| Compound | Space group | Case | Theory | Remark | Result | experiment |
|---|---|---|---|---|---|---|
| Pt4GeTe5 | R-3m, rhombohedral | - | PET-OMat-S (machine-learned potential) | - | cell volume per atom 22.5 Å³/atom | - |
| C10H6N4O4 | Fmmm, orthorhombic | - | rVV10 | - | cell volume per atom 9.6 Å³/atom | volume 9.86 Å³/atom (293 K, diffraction) |
| Hf2Si3N5 | I4/mmm, tetragonal | - | DFT-r2SCAN | - | density 8.302 g/cm^3; mean distance to the closest neighbouring atom 1.887 Å; length of lattice vector a 2.922 Å; lattice parameter c 23.96 Å; average of the 6 shortest interatomic distances from the Si site 2.022 Å | - |
| Ta4C3P | R-3m, rhombohedral | - | PET-MAD-S 1.6 (machine-learned potential) | - | enthalpy of formation -0.72 eV per atom | - |
| CrFe5Al2 | I4/mmm, tetragonal | - | DFT-r2SCAN | doubtful: it relaxed to a cell whose proportions differ from the given one's by over 8% | enthalpy of formation -0.01 eV per atom | - |
| nickeline (NiAs) | P63/mmc | +0.75% biaxial strain in the (0001) plane | DFT-r2SCAN | - | perpendicular strain ε_⊥ along the (0001) normal -0.620 % | - |
| Rh | - | - | HISS | - | cell volume per atom 13.4 Å³/atom | volume 13.75 Å³/atom (diffraction) |
| LaPd4Al | Cmmm, orthorhombic | - | DFT-PBEsol | - | enthalpy of formation -0.85 eV per atom | - |
| In7GaP5Sb3 | R3m, rhombohedral | - | DFT-HSE06 | - | cell volume per atom 28.2 Å³/atom | - |
| Zr3NbTi2Ge4 | Amm2 | +0.8% biaxial strain in the (100) plane | WC | - | density of states N(E) averaged over approximately E_F ± 0.2 eV 0.849 states/eV per atom | - |
| Al6C3N2 | R-3m | +1% uniaxial strain along [1-100], other dimensions held | DFT-r2SCAN | - | mean distance to the closest neighbouring atom 1.902 Å; minimum first-shell distance around Al 1.817 Å; longest Al bond length in the first coordination shell 2.020 Å | - |
| Rh7Co | Fm-3m, cubic | - | DFT-PBEsol | not the ground state | elastic modulus C44 205.9 GPa; largest atomic spin magnetic moment 1.915 Bohr magnetons; Poisson's ratio (Voigt–Reuss–Hill average) 0.255; longitudinal sound velocity v_l (polycrystalline) 6.376 km s⁻¹; v_t (polycrystal) 3.659 km s⁻¹; Debye temperature from elastic constants 511.6 K | - |
| V3Nb7 | C2/m | - | DFT-HSE06 | - | cell volume per atom 16.5 Å³/atom | - |
| TaFeCo4 | F-43m | - | DFT-HSE06 | - | density of states N(E) averaged over approximately E_F ± 0.2 eV 0.323 states/eV per atom; electron spin polarization in an energy window around E_F 0.23 %; largest atomic spin magnetic moment 3.265 Bohr magnetons | - |
| TaNbZn4Tl2 | P4/mmm | - | DFT-r2SCAN | - | length of lattice vector a 4.122 Å; lattice parameter c 16.09 Å; density 11.47 g/cm^3; mean distance to the closest neighbouring atom 2.875 Å; minimum first-shell distance around Ta 2.871 Å; longest Ta bond length in the first coordination shell 2.915 Å | - |
| LiAuBr2 | R-3m | - | r²SCAN+D3(BJ) | doubtful: it includes the strain energy of another functional's geometry | enthalpy of formation -1.01 eV per atom | - |
| HgCr2O4 | I4_1/amd, tetragonal | -3% (100) biaxial strain | DFT (LDA) | - | net magnetic moment μ 0.00 μB per atom | - |
| InNbO4 | C2/c, monoclinic | - | DFT-PBEsol | - | enthalpy of formation -2.29 eV per atom | - |
| Pt5NiAs | P4/mmm, tetragonal | - | DFT-PBEsol | - | density 17.31 g/cm^3; mean distance to the closest neighbouring atom 2.590 Å; length of lattice vector a 3.850 Å; lattice parameter c 7.179 Å; average of the 8 shortest interatomic distances from the As site 2.536 Å | - |
| Al5GaN5As | P1, triclinic | -1.2% (001) biaxial strain | DFT-r2SCAN | - | average electron effective mass 0.27 m_0 | - |
| TiInF6 | R-3m, rhombohedral | - | optPBE-vdW | - | cell volume per atom 12.9 Å³/atom | - |
| W8Co | I4/mmm, tetragonal | - | PET-OMat-S (machine-learned potential) | - | minimum optical phonon frequency ω_min at the Γ point (imaginary modes negative) 92.25 cm-1 | - |
| Mg2CuGaSe4 | Aem2 | - | DFT (LDA) | doubtful: it includes the strain energy of another functional's geometry | energy relative to the I-42m ordering 9.178 meV atom⁻¹ | - |
| ordered CrSb0.25P1.75 | P1, triclinic | at 5 gigapascals | DFT-HSE06 | - | calculated energy band gap 0.00 eV | - |
| RuBi2 | C2/m, monoclinic | - | DFT-PBEsol | - | density of states N(E) averaged over approximately E_F ± 0.2 eV 0.643 states/eV per atom | - |
| VMnGaC | P6_3mc, hexagonal | - | MACE-MPA-0 (machine-learned potential) | - | cell volume per atom 11.4 Å³/atom | - |
| HfSnGe2O8 | C2/m | - | MACE-MPA-0 (machine-learned potential) | - | Voigt–Reuss–Hill shear modulus 103.6 GPa; Young's modulus (Voigt–Reuss–Hill average) 263.9 GPa; Poisson's ratio (Voigt–Reuss–Hill average) 0.274; longitudinal sound velocity v_l (polycrystalline) 6.853 km s⁻¹; v_t (polycrystal) 3.826 km s⁻¹; Debye temperature from elastic constants 567.6 K | - |
| C4H12F4O2S2Sn2 | P-1, triclinic | at 4.5 gigapascals | rVV10 | - | directional harmonic mean hole mass ⟨1/m_h*⟩⁻¹ 3.240 m_0 | - |
| Fe2In3 | P-3m1, trigonal | +2% (0001) biaxial strain | DFT-PBEsol | - | net magnetic moment μ 0.89 μB per atom | - |
| Pd7Ge | Fm-3m | +1.2% biaxial strain in the (001) plane | optPBE-vdW | - | cell volume per atom 15.5 Å³/atom | - |
| Na4Li4HfZrO8 | P-1, triclinic | - | MACE-MPA-0 (machine-learned potential) | - | minimum optical phonon frequency ω_min at the Γ point (imaginary modes negative) 96.85 cm-1 | - |
| C4H5F2NO2 | P21/c | - | TASK | - | calculated direct band gap 6.961 eV | - |